DFT results

We ran G0W0+BSE on triclinic AlCl₅H₂ [P1] and found that its exciton binding energy (lowest direct state) is 1.693 eV, its lowest dipole-allowed exciton energy is 7.243 eV and its RI at 589 nm (incl. excitons) is 1.656.
We ran HLE17 on 4H-SnS2 [P63mc] and found that its computed bandgap is 1.8 eV. Experimentally, it has a band gap of 2.22 eV (4-layer polytype, optical absorption).
When tetragonal Ba₂FHI₂ [P4̄m2] (under uniaxial strain of -0.8% in the [110] direction) is calculated with DFT (r2SCAN), the static dielectric constant κ is 9.
When tetragonal Hf₂O₇Pb₃ [I4/mmm] is calculated with WC, the harmonic average of the effective mass of holes over crystal directions is 0.523 m₀.
We ran DFT-PBEsol on tetragonal BaOSb₂Sr₃ [I4mm] and found that its ΔHf is -1.6 eV per atom.
When orthorhombic ordered Mg₀.₅Zn₀.₅Te [Pmn2₁] is calculated with RS-DDH, the computed bandgap is 2.8 eV.
We ran DFT (LDA) on triclinic Ge₃Se₁₂SiSn₄ [P1] (remark: doubtful: it includes the strain energy of another functional's geometry) and found that its ΔH_mix relative to SnGeSe₃ (P21/c) and SnSiSe₃ (P21/c) is -0.808 meV per atom.
We ran PET-OMat-S (machine-learned potential) on tetragonal CuIn₅S₄Se₄ [P4̄2m] and found that its Hill shear modulus is 15.55 GPa, its polycrystalline Young's modulus (Hill) is 39.35 GPa, its elastic stiffness coefficient c11 is 40.54 GPa, its elastic stiffness coefficient c12 is 23.85 GPa, its elastic stiffness coefficient c13 is 20.88 GPa and its elastic stiffness coefficient c33 is 39.29 GPa.
We ran hybrid DFT (HSE06) on tetragonal ordered AlAs₀.₂₅Sb₀.₇₅ [P4̄m2] (+2% strain along the [100] axis, no transverse cell relaxation) and found that its computed smallest valence-to-conduction band gap at the same k-point is 1.453 eV.
When tetragonal Ni₂RuTi [P4/mmm] is calculated with hybrid DFT (HSE06), the Debye temperature (elastic) is 483.4 K.
We ran r2SCAN+rVV10 on trigonal Mo₃S₅Se₃Ti [P3m1] (at the lattice parameters of TiSn₃S₅Se₃) and found that its net magnetization is 0.3 μ_B/atom.
We ran DFT-PBEsol on GeSi3 [R3m] (-0.8% biaxial strain in the (0001) plane) and found that its volume is 20 Å³ per atom.